First-principles data

Sn in Imma | PBEsol | V/N 26.8 Å³/atom; vs experimental value: Sn (I41/amd): volume = 27.05 Å³/atom (diffraction)